According to r2SCANh, orthorhombic InMg7Bi16O48 in Fmmm, orthorhombic has an energy of formation of -1.33 eV per atom.
At the r2SCAN+rVV10 level, cubic BiAuCa in F-43m, cubic shows a volume of 27.0 Å³ per atom. Experiment gives it a volume of 26.80 Å³/atom (diffraction).
At the rev-vdW-DF2 level, monoclinic Ga7SbSe20 in Cm, monoclinic shows a volume of 25.8 Å³ per atom.
According to r2SCAN+D4, triclinic VS2Cl2(011) surface in P-1, triclinic has a surface energy of 0.18 J/m².
At the the study of a defect in HSE06 (with r2SCAN's lattice and size correction) level, a silicon substitutional on zinc (Si(Zn)) in monoclinic Zn3Se2S in Cc, monoclinic shows a defect's donor level by HSE06, below the conduction-band bottom of 0.73 eV and a defect's deepest level by HSE06, from the nearer band edge of 0.73 eV.
At the r2SCAN meta-GGA level, tetragonal Co2BaGe2(001) surface in I4/mmm, tetragonal shows an adsorption energy of H by r2SCAN of -0.12 eV, an adsorption energy of S by r2SCAN of -1.93 eV and an adsorption energy of H less that of S by r2SCAN of 1.81 eV.
At the r2SCAN+rVV10 level, CuRh2Se4 in Fd-3m shows a density of 7.20 g/cm³, an energy above competing phases of -27 meV/atom, a cohesive energy of 4.27 eV/atom and a states at Fermi level of 0.74 per eV per atom.
According to r2SCAN+U, CaNi7Ge12O32 in Cm (remark: the magnetic order is undecided) has a largest atomic moment of 1.70 μB, a magnetisation of 0.04 T and a lead of parallel spins over the best other order of -1 meV per magnetic atom.
According to HSE06 hybrid DFT, orthorhombic barium metaniobate in C222_1, orthorhombic has a calculated least direct gap of 4.64 eV, a calculated band gap with spin-orbit coupling of 4.58 eV, a density of 5.60 g/cm³ and an energy above competing phases of 9 meV/atom. Experimentally, it has a band gap of 3.84 eV (powder, diffuse reflectance). Experimentally, BaNb2O6 (phase not stated) has a density of 5.44 g/cm³.
At the r2SCAN meta-GGA level, cristobalite silica(111) surface in P4_12_12, tetragonal (remark: perhaps lowered by a distortion) shows a surface energy of 2.07 J/m². When SiO2 (amorphous) is measured, the mean surface energy is 0.259 J/m² (296 K, surface enthalpy, dried precipitated silica gel, heat of solution calorimetry).
At the r2SCAN+rVV10 level, orthorhombic Y2P4O13 in C222_1, orthorhombic shows a density of 3.27 g/cm³, an energy above competing phases of 9 meV/atom and a cohesive energy of 6.09 eV/atom.
At the r2SCAN+rVV10 level, monoclinic Zr2InS4 in P2/m, monoclinic shows an energy of formation of -1.51 eV per atom.